- F4LaRb (Pnma): r2SCAN meta-GGA incompressibility 59 GPa
- SrAg9Zn2 (I41/amd): DFT (PBEsol) incompressibility 91 GPa
- La2Pt3Si (Pmc21): r2SCAN meta-GGA incompressibility 103 GPa
- Hf5Hg3 (I4/mcm): r2SCAN meta-GGA incompressibility 126 GPa
- Ni9Sb2Ta (Pmmn): r2SCAN meta-GGA incompressibility 204 GPa
- Hf2Se (P63/mmc): r2SCAN+rVV10 incompressibility 128 GPa
- CrGeTe3 (R-3): r2SCAN meta-GGA incompressibility 21 GPa; vs experiment: bulk modulus = 48 GPa (298 K, Birch-Murnaghan fit with pressure derivative 4, high-pressure XRD)
- GeTe2 (I-42d): r2SCAN+rVV10 incompressibility 16 GPa
- Ti9O17 (P-1): r2SCAN meta-GGA incompressibility 206 GPa
- Ca7Ni12MoO32 (P1): r2SCAN+U incompressibility 137 GPa
- DyPtBi (F-43m): r2SCAN meta-GGA incompressibility 100 GPa
- Ga2Se3 (R-3m): r2SCAN+rVV10 incompressibility 41 GPa; vs experiment: Ga2Se3 (Cc): bulk modulus = 51 GPa (powder, high-pressure X-ray diffraction)